In<sub>2</sub>SeS (space group P3m1, #156), atomically thin sheet, 4 layers
functional: vdW-DF-C09
remark: doubtful
VBM depth below vacuum: 5.51 eV

cubic SrF<sub>2</sub>, (110) surface plane, 12.0 Å film
functional: PBEsol
electron affinity χ: 0.81 eV

W<sub>2</sub>GeSi (space group P-6m2, #187), (11-20) surface plane, 6.3 Å film
functional: r2SCAN
specific surface energy: 1.70 J m-2

GeSb<sub>2</sub>SeTe<sub>3</sub> (space group R3m, #160), As substitutional on Te (AsTe) (next to 3 Sb), 1 in 12
functional: rev-vdW-DF2
lattice parameter a: 4.179 Å
length of lattice vector c: 40.60 Å
mean distance between the dopant and its 3 nearest neighbours: 2.771 Å
ΔV<sub>atom</sub>/V<sub>atom</sub>: -2.154 %

SnO2 (space group P63mc), sheet, 1 layer
functional: HSE06@PBE
computed E<sub>gap</sub>: 4.42 eV
experimental value: bulk SnO2 (P42/mnm): band gap 3.6 eV (300 K, optical)

Ge<sub>3</sub>Si (space group P3m1, #156), Al substitutional on Si (AlSi) (site 1 of 2), 1 in 8
functional: SevenNet-l3i5 (machine-learned potential)
energy of substitution: 0.06 eV

GaAs (space group P3m1), P substituting for As, 1 in 18
functional: r2SCAN
energy of substitution: -0.08 eV

AlGa<sub>3</sub>O<sub>6</sub> (space group R3, #146), Ge substitutional on Ga (GeGa) (site 1 of 3), 1 in 12
functional: r2SCAN
lattice parameter a: 4.949 Å
length of lattice vector c: 13.38 Å
mean distance between the dopant and its 6 nearest neighbours: 2.053 Å
ΔV<sub>atom</sub>/V<sub>atom</sub>: 1.231 %

Al<sub>4</sub>N<sub>3</sub>P (space group P3m1, #156), (11-20) surface plane, 8.2 Å film
functional: r2SCAN
VBM depth below vacuum: 4.59 eV

Fe3Co2Pt (space group Cmmm)
functional: PBEsol
N(E) within ~0.4 eV of E<sub>F</sub>: 1.157 states/eV per atom
spin polarisation in the vicinity of the Fermi level: -33.02 %
maximum local spin moment: 2.557 μ_B

W4Mo (space group C2/m), (110) surface, 4.2 Å film
functional: optB88-vdW
remark: doubtful: it includes the strain energy of another functional's geometry
specific surface energy: 3.48 J m-2

Ge<sub>2</sub>STe (space group Cm, #8), (010) surface plane, 4.0 Å film
functional: HSE06@PBE
VBM depth below vacuum: 5.38 eV

ZrSiC<sub>2</sub> (space group R3m, #160), (11-20) surface plane, 9.9 Å film
functional: PBEsol
electron affinity χ: 2.88 eV

PdRbCsBr<sub>5</sub>Cl (space group Imm2, #44)
functional: r2SCAN
remark: doubtful
electron effective mass: 0.59 mₑ

antifluorite Rh<sub>2</sub>As, Sb substitutional on As (SbAs), 1 in 8
functional: PBEsol
energy of substitution: 0.68 eV

3R-MoSe<sub>2</sub>, atomically thin sheet, 2 layers
functional: PBE+D3(BJ)
mean NN distance: 2.527 Å
vertical height h between the lowest and highest atoms: 9.703 Å
average layer spacing d<sub>avg</sub>: 6.355 Å

Al<sub>2</sub>In<sub>3</sub>As<sub>2</sub>Sb<sub>3</sub> (space group Imm2, #44), neutral Sb on the In site (SbIn) (site 2 of 3), 30-atom cell, from the pure elements
functional: MACE-MPA-0 (machine-learned potential)
E<sub>form</sub>: 1.03 eV

Cu3Au-type PtCu<sub>3</sub>, Au substitutional on Cu (AuCu), 1 in 24
functional: PBE
energy of substitution: 0.28 eV

InCa<sub>2</sub> (space group Pnma, #62), (010) surface plane, 10.6 Å film
functional: PET-OMAD-S (machine-learned potential)
specific surface energy: 0.60 J m-2

Cu2InGaO4 (space group P-3m1), (11-20) surface, 4.7 Å film
functional: LDA
electron affinity χ: 4.78 eV

CaSr<sub>3</sub>Si<sub>8</sub> (space group R32, #155), neutral Si-site vacancy (VSi) (site 1 of 2), 24-atom cell, from the pure elements
functional: BLYP
remark: doubtful: it includes the strain energy of another functional's geometry
E<sub>form</sub>: 0.58 eV

Ti<sub>3</sub>ZrSe<sub>8</sub>, atomically thin sheet
functional: PBEsol
mean NN distance: 2.554 Å
vertical height h between the lowest and highest atoms: 3.135 Å
lattice parameter a: 7.088 Å
average distance from Ti to its 6 nearest neighbors: 2.546 Å
average distance from Zr to its 6 nearest neighbors: 2.640 Å

wurtzite CdTe (space group P63mc), (10-10) surface, 15.9 Å film
functional: HSE06@PBE
VBM depth below vacuum: 5.65 eV
experimental value: CdTe (F-43m): ionisation energy 5.72 eV

Cu<sub>3</sub>InO<sub>2</sub> (space group P2, #3)
functional: MACE-MPA-0 (machine-learned potential)
lowest ω<sub>opt</sub>(Γ) (< 0 if imaginary): 27.48 cm⁻¹